Computed values

According to DFT-HSE06, Ruddlesden-Popper Sr2TiO4 (I4/mmm) has a computed bandgap energy of 3.54 eV. Experimentally, Sr2TiO4 (I4/mmm) has a band gap of 3.25 eV (powder, photoelectrochemical photocurrent spectrum).

According to DFT-r2SCAN, tetragonal AgAl<sub>2</sub>LiS<sub>4</sub> (I-4) has a computed bandgap energy of 3.28 eV.

At the QSGW level, rhombohedral S<sub>2</sub>Ti (R-3m) shows a computed bandgap energy of 0.39 eV. Experiment gives S2Ti (P-3m1) a band gap of 0.3 eV (give or take 0.1, an indirect gap, at an unstated temperature, by angle-resolved photoemission, on a nearly stoichiometric sample).

According to DFT-HSE06, orthorhombic Bi<sub>2</sub>Cu<sub>3</sub>O<sub>3</sub>Se<sub>3</sub>Y (Pmmn) has a computed bandgap energy of 1.79 eV.